Simulation summary

| compound | symmetry | system | theory | remark | result | experiment |
|---|---|---|---|---|---|---|
| Ba5 Zn6 | No. 187 | - | TPSS | - | density of electronic states g(E) within roughly 0.4 eV on either side of the Fermi level 0.858 states/eV per atom | - |
| Bi2 Rb1 Tl1 Zn2 | No. 164 | - | HSE | - | density of electronic states g(E) within roughly 0.2 eV on either side of the Fermi level 0.037 states/eV per atom | - |
| Cs1 I6 Mn1 Sc1 | No. 149 | - | r²SCAN | - | ΔEf -1.47 eV per atom | - |
| HgZnO2 | R-3m | -0.8% biaxial strain in the (10-10) plane | GGA-PBEsol | doubtful: a label or description may not fit the structure that was computed | volume per atom 13.2 Å³ per atom | - |
| rock-salt indium monoarsenide | - | - | HSEsol | - | volume per atom 22.2 Å³ per atom | InAs (F-43m): volume = 27.79 Å³/atom (diffraction) |
| Be1 Se3 Te2 Zn4 | No. 44 | - | GGA-PBEsol | - | CBM effective mass 0.11 m_e | - |
| Al3 In1 S1 Te5 | No. 8 | - | r2SCAN+rVV10 | - | aggregate shear-wave velocity VS 1.761 km/s; elastic-constant Debye temperature TD 186.9 K | - |
| InGaAl5P7 | R3m | +2% biaxial strain in the (0001) plane, other dimensions held | HSE | - | avg. NN distance rNN 2.395 Å; d_min(P–first shell) 2.370 Å; maximum distance from P to its first-shell neighbors 2.570 Å | - |
| Ag1 Al4 Ni1 Pt2 | No. 47 | - | MACE-MPA-0 (machine-learned potential) | doubtful: it relaxed to a cell whose proportions differ from the given one's by over 8% | K0 159 GPa | - |
| As2 Na4 Zn1 | No. 166 | - | SOGGA | - | direction-averaged hole mass mh (harmonic mean) 0.650 m_e | - |
| Hf2 Mg1 Si2 | No. 71 | - | r²SCAN | - | volume per atom 17.4 Å³ per atom | - |
| Ba1 O5 Pb1 Zr1 | No. 15 | - | GGA-PBEsol | - | CBM effective mass 0.35 m_e | - |
| Cu3 Mo1 Ni3 Ru1 | No. 8 | - | HSE | doubtful: it includes the strain energy of another functional's geometry | ΔEf 0.24 eV per atom | - |
| Ga6 Ta5 | No. 65 | at 10 GPa | WC | - | density of electronic states g(E) within roughly 0.4 eV on either side of the Fermi level 0.415 states/eV per atom | - |
| Au2 O4 P1 Tl1 | No. 121 | - | revTPSS | - | CBM effective mass 0.46 m_e | - |
| 1T-TiTe2 | P-3m1 | - | rVV10 | - | volume per atom 28.1 Å³ per atom | volume = 26.76 Å³/atom (diffraction) |
| Ca1 O5 Pb2 | No. 15 | - | GLLB-SC | - | computed bandgap 1.74 eV | - |
| copper(I) perrhenate | No. 110 | - | MACE-MPA-0+D3(BJ) (machine-learned potential) | - | ΔEf -1.45 eV per atom | - |
| As2 O1 Yb4 | No. 139 | - | vdW-DF2 | - | strong optical absorption onset E_onset at 10 μm⁻¹ 1.686 eV; reflectance R at λ = 589 nm 31.83 %; refractive index at 589 nm 3.404; k at 589 nm 0.762; refractive index at 193 nm 1.272; k at 193 nm 1.654 | - |
| C3 Ge4 Si5 | No. 8 | at 4 GPa | OFR2 | doubtful: this method may have relaxed the cell to another structure than the given one | density of electronic states g(E) within roughly 0.4 eV on either side of the Fermi level 0.261 states/eV per atom | - |
| In1 Nb3 Ru4 | No. 166 | - | GGA-PBEsol | without LO-TO splitting | top zone-centre optical mode 214 cm⁻¹ | - |
| Cr1 F4 Pb1 | No. 12 | - | DD-r2SCANH | - | maximum atom-resolved spin moment 3.773 Bohr magnetons | - |
| Mg1 Se8 Zn7 | No. 121 | - | PBE0-1/3 | - | computed minimum direct band gap 3.700 eV | - |
| CoPtNiSi3 | Pmm2 | -2.4% uniaxial strain along [100] | AM05 | - | density of electronic states g(E) within roughly 0.2 eV on either side of the Fermi level 0.555 states/eV per atom | - |